Calculated properties

H1 N1 O1 Sn1 (space group C2/m, No. 12), temperature: 300
functional: r²SCAN+rVV10
lattice thermal conductivity along c at 300 K by the Boltzmann equation in r2SCAN: 50.07 W/(m K)

ordered CuGaSe₁.₅S₀.₅ (space group C2, No. 5)
functional: perturbation theory (r²SCAN)
electronic permittivity, as AMSET was given it: 8.9

Al2 Mg1 S4 (space group R3̄m, No. 166)
functional: rev-vdW-DF2
volume: 21 Å³/atom
measured: Al2 Mg1 S4 (Pnma): volume = 19.10 Å³/atom (diffraction)

Pr1 S6 Sb3 (space group P2₁/m, No. 11)
functional: r²SCAN+rVV10
density: 4.59 g/cm³
energy above competing phases: 2 meV/atom

Ga1 Li2 Pd1 (space group F4̄3m, No. 216)
functional: r²SCAN
bulk modulus: 75 GPa

C₄H₁₁NBr₂ (space group Pnma, No. 62)
functional: r²SCAN+rVV10
magnetic moment: 0.0 μB/atom

Cu1 Ge1 Ir3 Na1 Sb2 Sn1 Ta3 (space group R3m, No. 160), temperature: 300
functional: HSE
lattice thermal conductivity in its best direction at 300 K by the Boltzmann equation in HSE06: 10.26 W/(m K)
mean lattice thermal conductivity with one isotope of each element at 300 K by the Boltzmann equation in HSE06: 7.80 W/(m K)
share of the heat-carrying phonons' scattering that is by four-phonon collisions at 300 K by the Boltzmann equation in HSE06: 4.1 %
free path beyond which half of the heat is carried at 300 K by the Boltzmann equation in HSE06: 36.0 nm
lattice thermal conductivity along a at 300 K by the Boltzmann equation in HSE06: 10.26 W/(m K)
lattice thermal conductivity along b at 300 K by the Boltzmann equation in HSE06: 10.26 W/(m K)

Mn1 O12 V5 (space group Amm2, No. 38)
functional: r²SCANh
volume: 10 Å³/atom

As1 Ta9 (space group P4/nmm, No. 129)
functional: r²SCAN+rVV10, for the best-conducting or the mean polarisation
remark: above a zero of ε1 at 1.97 eV that is too damped to count
energy of the lowest plasmon for the best-conducting or the mean polarisation: 21.91 eV

Al2 Cs4 O6 (space group C2/m, No. 12), (511) facet
functional: r²SCAN
remark: perhaps lowered by a distortion
surface energy: 0.5 J/m2

Al2Zr3O6(BO3)2 (space group R-3)
functional: r²SCAN
density: 4.53 g/cm³
energy above competing phases: 85 meV/atom
cohesive energy: 6.97 eV/atom

Cu4 Si1 (space group P2₁3, No. 198), (210) facet
functional: r²SCAN
work function: 4.8 eV

Br2 P1 Tb2 (space group P3̄m1, No. 164)
functional: r²SCAN
bulk modulus: 23 GPa

Cs1 Te3 Tl1 Zr1 (space group P2₁/c, No. 14), temperature: 300, mass of: Tl, mass: 85.5
functional: Boltzmann equation in r²SCAN, with Tl's mass set to 85.5
mean width of the phonons, as a share of their frequency, at 300 K by the Boltzmann equation in r2SCAN, with one element's mass changed: 8.89 %

Ag1 Hg3 (space group P6̄m2, No. 187), (101̄2) facet
functional: r²SCAN
remark: perhaps lowered by a distortion
surface energy: 0.3 J/m2

B1 Ir3 Y1 (space group Pm3̄m, No. 221)
functional: Meep, on r²SCAN+rVV10
wire-grid extinction ratio at 365 nm: 33.1 dB
wire-grid transmittance at 365 nm: 65 %

Fe1 Mn1 Si3 (space group P4̄c2, No. 116), double counting: fixed, bands: r2scan, kelvin: 600
functional: r²SCAN+DMFT at 600 K with a fixed double counting, paramagnetic, with an assumed rate for phonons
resistivity at 600 K by DMFT: 360 μΩ cm
Seebeck coefficient at 600 K by DMFT: 39 μV/K

Ni₂SiO₄ spinel
functional: r²SCAN+U, with HSE06's ε∞
highest vibration at Γ, with the longitudinal shift: 948 cm⁻¹

Al4 Cr1 (space group Im3̄m, No. 229)
functional: r²SCAN
calculated band gap: 0.1 eV

Na1 Nb1 Te2 (space group P6₃/mmc, No. 194)
functional: HSE
calculated least direct gap: 1.15 eV

ordered K₂AgIn₀.₅Al₀.₅As₂ (space group C2/m, No. 12)
functional: r²SCAN+rVV10
calculated least direct gap: 0.87 eV

Ca1 Ni1 O3 (space group Cmcm, No. 63)
functional: r²SCAN
volume: 10 Å³/atom

Ca1 Te2 Tl2 (space group R3̄m, No. 166)
functional: r²SCAN+rVV10
magnetic moment: 0.0 μB/atom

Cr1 N4 V3 (space group P6̄m2, No. 187)
functional: r²SCAN
bulk modulus: 363 GPa